Simulation summary

DFT (PBEsol) run on Co2Cu3NiAl6 (Pm) finished: average volume per atom = 12.1 Å³ per atom
DFT (PBEsol) run on MgCo4In3 (P4/mmm) finished: average volume per atom = 14.2 Å³ per atom
DFT (r2SCAN) run on HfMn3Zn8 (P3m1) finished: average volume per atom = 14.8 Å³ per atom
DFT (PBEsol) run on cubic double perovskite strontium aluminum tantalate, -2% uniaxial strain along [110] finished: average volume per atom = 11.7 Å³ per atom
PET-OMat-S (machine-learned potential) run on Mo2Co3Al (P4/mmm) finished: average volume per atom = 12.5 Å³ per atom
hybrid DFT (HSE06) run on ScCoSiC (Pmc21) finished: average volume per atom = 13.5 Å³ per atom
rev-vdW-DF2 run on Ge3Pb2C3 (P-6m2) finished: average volume per atom = 22.5 Å³ per atom
PET-OMat-S (machine-learned potential) run on TiFe6Ge4Si2 (P6/mmm), +1.5% uniaxial strain along [1-100] finished: average volume per atom = 12.9 Å³ per atom
PET-OMat-S (machine-learned potential) run on Sn3NbN (Pm-3m) finished: average volume per atom = 19.6 Å³ per atom
LDA+SOC run on ordered TiS1.5Te0.5 (P3m1), at 6 GPa finished: average volume per atom = 17.4 Å³ per atom
DFT (PBEsol) run on Hf2Ti2MoIr3 (I-4m2), +1% biaxial strain in the (001) plane finished: average volume per atom = 16.1 Å³ per atom
PET-MAD-S 1.6+D3(BJ) (machine-learned potential) run on FrCsNaSb (P-3m1) finished: average volume per atom = 45.3 Å³ per atom
DFT (r2SCAN) run on Fe2Ni5Pd5 (Pmmm), Pmmm order with 67% unlike pairs finished: average volume per atom = 12.8 Å³ per atom
DFT (PBEsol) run on Ti2Pd3NiGe3 (Amm2), -1.5% biaxial strain in the (001) plane finished: average volume per atom = 14.6 Å³ per atom
DFT (r2SCAN) run on Hf4CoP (P4/mcc) finished: average volume per atom = 17.7 Å³ per atom
HISS run on MnAlB (C2/m), +3.6% biaxial strain in the (001) plane finished: average volume per atom = 10.4 Å³ per atom
DFT (r2SCAN) run on CaIr2In2 (I4/mmm), +1% uniaxial strain along [001] finished: average volume per atom = 21.7 Å³ per atom
HSE06+D3 run on tin tetrafluoride (SnF4) (C2/c) finished: average volume per atom = 11.8 Å³ per atom [experiment: SnF4 (I4/mmm): volume 13.01 Å³/atom (diffraction)]
DFT (PBEsol) run on NbMoC2 (P-6m2) finished: average volume per atom = 10.7 Å³ per atom
MACE-MPA-0 (machine-learned potential) run on inverse spinel Mg2TiO4 (Imma) finished: average volume per atom = 11.0 Å³ per atom
BEEF-vdW run on Ti2WAl2 (C2/m), at 10 GPa finished: average volume per atom = 15.1 Å³ per atom
DFT (r2SCAN) run on Ba2In2O5 (Ima2) finished: average volume per atom = 17.1 Å³ per atom [experiment: volume 16.97 Å³/atom (diffraction)]
DFT-LDA run on Hf2TaWC4 (C2/m) finished: average volume per atom = 11.1 Å³ per atom
DFT (r2SCAN) run on ordered Cd0.25Mg0.75S0.625Te0.375 (P3m1) finished: average volume per atom = 27.0 Å³ per atom
PET-OMAD-S (machine-learned potential) run on CaCu2O3 (Pmmn), +3% uniaxial strain along [100] finished: average volume per atom = 12.2 Å³ per atom
r2SCAN+D4 run on C22H12S2 (P21), at 6 GPa finished: average volume per atom = 8.3 Å³ per atom [experiment: C22H12S2 (P21) at ambient pressure: volume 10.66 Å³/atom (293 K, diffraction)]
DFT (PBEsol) run on tantalum diarsenide (TaAs2) (C2/m), -2% biaxial strain in the (001) plane finished: average volume per atom = 17.2 Å³ per atom
DFT (PBEsol) run on Al5As4P (I-4) finished: average volume per atom = 22.4 Å³ per atom
hybrid DFT (HSE06) run on AgCd5 (I4/mcm) finished: average volume per atom = 22.5 Å³ per atom
optPBE-vdW run on HgF (I4/mmm), at 1.5 GPa finished: average volume per atom = 19.0 Å³ per atom [experiment: HgF (I4/mmm) at ambient pressure: volume 18.25 Å³/atom (diffraction)]
MACE-MPA-0 (machine-learned potential) run on Co2Pd3 (C2/m) finished: average volume per atom = 13.9 Å³ per atom
MACE-MPA-0 (machine-learned potential) run on UAu2Sn (R-3m) finished: average volume per atom = 22.1 Å³ per atom [experiment: UAu2Sn (Fm-3m): volume 21.10 Å³/atom (diffraction)]